Calculated properties

ScSbS₃ (Pnma) was studied in hybrid DFT (HSE06), where its theoretical direct band gap equals 2.25 eV.
TlPbSCl (Cmcm) was studied in hybrid DFT (HSE06), where its theoretical direct band gap equals 1.75 eV.
MgTiO(PO₄)F (Pna2₁) (no spin) was studied in DFT (r2SCAN), where its theoretical direct band gap equals 3.94 eV.
Within hybrid DFT (HSE06), AgSbO₃ (Fd3̄m) is found to have a theoretical direct band gap of 2.12 eV. Experiment gives it a band gap of 2.3 eV (powder, spectroscopic ellipsometry).
CsNd₂CuSe₄ (Cmcm) was studied in hybrid DFT (HSE06) (remark: 4f levels left out), where its theoretical direct band gap equals 1.73 eV.
Ba₃SnS₄ (R3m) was studied in hybrid DFT (HSE06), where its theoretical direct band gap equals 2.07 eV.
Within hybrid DFT (HSE06), WB2O6 (Cm) is found to have a theoretical direct band gap of 4.90 eV and a theoretical energy gap including spin-orbit interaction of 4.42 eV.
MgIn₂Se₄ (R3̄m) was studied in HSE06+D3, where its theoretical direct band gap equals 1.39 eV, its D_calc equals 5.19 g/cm^3 and its energy above the convex hull of competing phases equals -7 meV per atom.
Within hybrid DFT (HSE06), LiCa₂ScSe₄ (Cmmm) is found to have a theoretical direct band gap of 2.42 eV.
Within hybrid DFT (HSE06), LaPS (Pnma) is found to have a theoretical direct band gap of 1.28 eV.
half-Heusler ScAuSn (F4̄3m) was studied in DFT (r2SCAN), where its theoretical direct band gap equals 1.44 eV.
Within r2SCAN+D4, Bi2Si2Se3I2 (P-3m1) is found to have a theoretical direct band gap of 0.37 eV.
Rb₂CdTiSe₄ (Fddd) was studied in hybrid DFT (HSE06), where its theoretical direct band gap equals 3.05 eV.
Within hybrid DFT (HSE06), Cu₂NiMnO₆ (R3) is found to have a theoretical direct band gap of 2.30 eV and a D_calc of 5.99 g/cm^3.
Sr₂AgPBr₂ (R3̄m) was studied in hybrid DFT (HSE06), where its theoretical direct band gap equals 1.41 eV.
bütschliite K₂Ca(CO₃)₂ was studied in hybrid DFT (HSE06), where its theoretical direct band gap equals 6.18 eV and its D_calc equals 2.56 g/cm^3. Experimentally, it has a density of 2.61 g/cm³ (bütschliite, X-ray density).